{"compound": "α-Zr (10-10)", "system": "16.5 Å thick", "method": "GGA-PBE", "calculated Eg [eV]": 0.00, "measured": "bulk Zr (P63/mmc): band gap 0 eV (a metal, no gap)"}
{"compound": "In2PO5", "space_group": "P-1", "method": "r²SCAN", "unit-cell parameter a [angstrom]": 5.263, "unit-cell parameter b [angstrom]": 6.374, "lattice parameter c [angstrom]": 6.832, "ρ [g/cm3]": 5.629, "nearest-neighbor distance averaged over all atoms [angstrom]": 1.765, "average distance from In to its 5 nearest neighbors [angstrom]": 2.246, "measured": "a = 5.22, b = 6.322, c = 6.789 Å (crystal structure determination, on the paper's own axes)"}